B2 nickel monoaluminide, [111] axis strained uniaxially by -1% / GGA-PBE (remark: without LO-TO splitting) / top optical phonon: 310 cm-1
θ-tantalum nitride [P-6m2, #187] / GGA-PBE (remark: without LO-TO splitting) / top optical phonon: 533 cm-1
InGa3AlN5 (indium gallium aluminum nitride) [R3m, #160] / PET-OMat-S (machine-learned potential) (remark: without LO-TO splitting) / top optical phonon: 772 cm-1
Ga3P2Bi [I-4m2] / GGA-PBE (remark: without LO-TO splitting) / top optical phonon: 323 cm-1
HgAs2O6 [P-31m, #162], biaxial ε∥ = +2.25%, (0001) plane / PBE+D4 (remark: without LO-TO splitting) / top optical phonon: 676 cm-1
Li2TaNbO6 [P4/mmm] / r2SCAN meta-GGA (remark: without LO-TO splitting) / top optical phonon: 920 cm-1
nickel dioxide (NiO2), nanosheet / GGA-PBEsol (remark: without LO-TO splitting) / top optical phonon: 663 cm-1
CdHgSSe [R3m, #160], biaxial ε∥ = -2%, (0001) plane / GGA-PBEsol (remark: without LO-TO splitting) / top optical phonon: 264 cm-1
Ag-Co-Sn compound Ag2CoSn [Fm-3m, #225] / SevenNet-0 (machine-learned potential) (remark: without LO-TO splitting) / top optical phonon: 152 cm-1
hexagonal chromium disilicide, at a pressure of 3 GPa / PET-OMat-S+D3(BJ) (machine-learned potential) (remark: without LO-TO splitting) / top optical phonon: 500 cm-1; vs measured: CrSi2 (P6422) at ambient pressure: highest zone-centre phonon = 456 cm⁻¹ (single crystal, 295 K, circularly polarised Raman)
Hf4AuCuAl6 [C2/m] / MACE-MPA-0 (machine-learned potential) (remark: without LO-TO splitting) / top optical phonon: 421 cm-1
Hf3SnO8 (hafnium tin oxide) [P-43m, #215] / GGA-PBEsol (remark: without LO-TO splitting) / top optical phonon: 709 cm-1
Mg2ZnO3 [P-3m1], +2% biaxial strain in the (0001) plane / rigid-ion Morse (force field) (remark: without LO-TO splitting) / top optical phonon: 691 cm-1
boron nitride (BN) [Fmm2, #42], [100] axis strained uniaxially by -2.4% / GFN1-xTB (tight binding) (remark: without LO-TO splitting) / top optical phonon: 1320 cm-1; vs measured: unstrained BN (hexagonal, AA' stacking, P63/mmc): highest zone-centre phonon = 1367 cm⁻¹ (infrared spectroscopy)
TeN2 [P63/mmc, #194], with the lattice vectors of WN2 / PET-OMat-S (machine-learned potential) (remark: without LO-TO splitting) / top optical phonon: 1488 cm-1
La3Ti2RuO9 [P4/mmm] / MACE-MPA-0 (machine-learned potential) (remark: without LO-TO splitting) / top optical phonon: 679 cm-1
IrOTe [P3m1, #156] / GGA-PBE (remark: without LO-TO splitting) / top optical phonon: 327 cm-1
ScPb2TaO6 (scandium lead tantalum oxide) [Amm2, #38], +2% biaxial strain parallel to (001), zero out-of-plane strain / GGA-PBE (remark: without LO-TO splitting) / top optical phonon: 676 cm-1; vs measured: unstrained ScPb2TaO6 (Fm-3m): highest zone-centre phonon = 823 cm⁻¹ (single crystal, Raman scattering)
iron(II) bromide (FeBr2), nanosheet, in-plane εxx = εyy = +2% / DFT-LDA (remark: without LO-TO splitting) / top optical phonon: 239 cm-1
Sb3V3N8 [Pm, #6] / PET-OMAD-S (machine-learned potential) (remark: without LO-TO splitting) / top optical phonon: 938 cm-1
CdNaO2 (cadmium sodium oxide) [P4/mmm, #123] / SevenNet-0 (machine-learned potential) (remark: without LO-TO splitting) / top optical phonon: 348 cm-1
Ti3SiS8 [C2/m, #12] / GFN1-xTB (tight binding) (remark: without LO-TO splitting) / top optical phonon: 454 cm-1
InAlAsSb [P3m1] / MACE-MPA-0 (machine-learned potential) (remark: without LO-TO splitting) / top optical phonon: 326 cm-1
CaF2-type cobalt disilicide / GGA-PBE (remark: without LO-TO splitting) / top optical phonon: 335 cm-1